Computed values

r2SCAN+rVV10 run on WMoO6 (P1) (remark: without LO-TO splitting) finished: maximum zone-center phonon frequency (no LO-TO splitting) = 1021 1/cm
r2SCAN+rVV10 run on Tl2CdSiSe4 (I-42m) finished: volume per atom = 26.6 Å³/atom
HSE run on antimony triselenide (P-3m1) finished: formation enthalpy = -0.23 eV atom⁻¹ [expt.: Sb2Se3 (Pnma): formation enthalpy = -128.7 kJ/mol, or -0.2668 eV/atom (298.15 K, weighted average of two determinations, calorimetry)]
DD-r2SCANH with spin-orbit coupling run on BaSrNI (R-3m) finished: theoretical bandgap energy = 2.45 eV
r²SCAN run on LiMgVO4 (Imma) finished: volume per atom = 10.0 Å³/atom [expt.: LiMgVO4 (Cmcm): volume = 10.80 Å³/atom (293 K, diffraction)]
r2SCAN+rVV10 run on CaSbTe2 (P4/mmm) finished: formation enthalpy = -0.91 eV atom⁻¹
r2SCAN+rVV10 run on bismuth sulfide bromide (C2/m) finished: total magnetic moment per atom = 0.00 μ_B/atom
r2SCAN, from the optical spectrum run on Y2TlGe2 (P4/mbm), wavelength: 390, thickness: 10 finished: free-carrier plasma energy = 3.90 eV
r²SCAN run on Pt4Al4Si3 (P-43m) finished: volumetric mass density = 8.31 g cm⁻³, ΔE vs. competing phases = 166 meV/atom, cohesive energy Ec = 5.33 eV atom⁻¹, density of states at the Fermi energy = 0.49 per eV per atom
HSE run on Na2CuBN2 (P-3m1) finished: formation enthalpy = -0.39 eV atom⁻¹
GGA-PBEsol run on Y2ScMg2Ga (P4/mmm) finished: volumetric mass density = 4.00 g cm⁻³, density of states at the Fermi energy = 0.96 per eV per atom
r2SCAN+rVV10 run on Sr2CuNTe (P4/mmm) finished: theoretical bandgap energy = 0.00 eV